Calculated properties

Q: What does PBE give for GaMn (space group Pm3̄m, #221)?
A: The theoretical density is 8.001 g/cm^3, the average distance from each atom to its closest neighbor is 2.561 Å, the unit-cell parameter a is 2.958 Å and the mean distance between the manganese site and the 8 closest atoms is 2.561 Å.

Q: What does PBE give for CsCl-type TiRu?
A: The theoretical density is 8.468 g/cm^3, the average distance from each atom to its closest neighbor is 2.667 Å, the unit-cell parameter a is 3.080 Å and the mean distance between the titanium site and the 8 closest atoms is 2.667 Å.
Measurements on TiRu (Pm-3m) find a = 3.06 Å (CsCl type).

Task: estimate the PBEsol result for In₃As₂Sb (space group I4̄m2, #119) (remark: doubtful).
Answer: theoretical density 5.623 g/cm^3

Q: What does r2SCAN give for Sn₄PbTe₅ (space group I4/mmm, #139)?
A: The theoretical density is 6.662 g/cm^3, the average distance from each atom to its closest neighbor is 3.175 Å, the unit-cell parameter a is 4.533 Å, the unit-cell edge length c is 32.02 Å and the mean distance between the tellurium site and the 6 closest atoms is 3.204 Å.

Q: What does PBEsol give for WNbTiHfN₄ (space group P2/m, #10)?
A: The theoretical density is 11.28 g/cm^3, the average distance from each atom to its closest neighbor is 2.155 Å, the unit-cell parameter a is 5.306 Å, the b is 3.075 Å, the unit-cell edge length c is 5.346 Å and the angle β between the conventional lattice vectors a and c is 109.4 deg.

Q: What does PBE give for Al₂RuScO₆ (space group R3, #146)?
A: The theoretical density is 4.887 g/cm^3, the average distance from each atom to its closest neighbor is 1.918 Å, the unit-cell parameter a is 5.074 Å and the unit-cell edge length c is 13.53 Å.

Task: estimate the r2SCAN result for Hg₃Cd₃S₅Se (space group P3m1, #156).
Answer: theoretical density 6.185 g/cm^3, average distance from each atom to its closest neighbor 2.564 Å, unit-cell parameter a 4.208 Å, unit-cell edge length c 20.63 Å and mean distance between the mercury site and the 4 closest atoms 2.598 Å

Q: What does PBEsol give for B2 RuV (space group Pm3̄m, #221)?
A: The theoretical density is 9.627 g/cm^3, the average distance from each atom to its closest neighbor is 2.573 Å, the unit-cell parameter a is 2.971 Å and the mean distance between the ruthenium site and the 8 closest atoms is 2.573 Å.
As measured, RuV (Pm-3m) has a = 2.99 Å (diffraction).

Task: estimate the PBE result for CuAl₃S₃Te₂ (space group P6̄2m, #189).
Answer: theoretical density 3.217 g/cm^3, average distance from each atom to its closest neighbor 2.343 Å, unit-cell parameter a 8.815 Å, unit-cell edge length c 3.803 Å and mean distance between the aluminum site and the 2 closest atoms 2.263 Å

Q: What does r2SCAN give for SnPbMg (space group Fmmm, #69)?
A: The theoretical density is 7.332 g/cm^3, the average distance from each atom to its closest neighbor is 3.092 Å, the unit-cell parameter a is 6.063 Å, the b is 10.00 Å, the unit-cell edge length c is 10.46 Å and the mean distance between the magnesium site and the 10 closest atoms is 3.104 Å.

Task: estimate the rev-vdW-DF2 result for ZnPbSSe (space group P6̄m2, #187).
Answer: theoretical density 5.388 g/cm^3, average distance from each atom to its closest neighbor 2.530 Å, unit-cell parameter a 4.031 Å, unit-cell edge length c 16.80 Å and mean distance between the lead site and the 3 closest atoms 2.723 Å

Q: What does rev-vdW-DF2 give for InBN₂ (space group P6̄m2, #187)?
A: The theoretical density is 4.186 g/cm^3, the average distance from each atom to its closest neighbor is 1.872 Å, the unit-cell parameter a is 3.242 Å and the mean distance between the indium site and the 3 closest atoms is 1.872 Å.

Task: estimate the r2SCAN result for alpha-MoNa₂O₄ ((001) in-plane biaxial strain of +2%).
Answer: theoretical density 3.567 g/cm^3, average distance from each atom to its closest neighbor 1.942 Å, minimum first-shell coordination distance d_min of Mo 1.776 Å, distance from Mo to its farthest first-shell neighbor 1.776 Å and out-of-plane strain normal to (001) -1.103 %
As measured, unstrained MoNa2O4 (cubic, H1_1 type, Fd-3m) has a density of 3.6 g/cm³.

Q: What does r2SCAN+rVV10 give for Mo₃VSe₈ (space group Imm2, #44)?
A: The theoretical density is 6.545 g/cm^3, the average distance from each atom to its closest neighbor is 2.510 Å, the unit-cell parameter a is 3.313 Å, the b is 25.84 Å, the unit-cell edge length c is 5.752 Å and the mean distance between the vanadium site and the 6 closest atoms is 2.482 Å.

Task: estimate the LDA result for ZnCa₅O₆ (space group P3̄m1, #164).
Answer: theoretical density 4.032 g/cm^3, average distance from each atom to its closest neighbor 2.305 Å, unit-cell parameter a 3.291 Å, unit-cell edge length c 15.88 Å and mean distance between the calcium site and the 6 closest atoms 2.340 Å

Task: estimate the PBE result for Fe₄P (space group P4̄3m, #215).
Answer: theoretical density 6.123 g/cm^3, average distance from each atom to its closest neighbor 2.107 Å, unit-cell parameter a 4.101 Å and mean distance between the phosphorus site and the 4 closest atoms 2.107 Å
Measurements on Fe4P (amorphous) find a density of 7.1 g/cm³.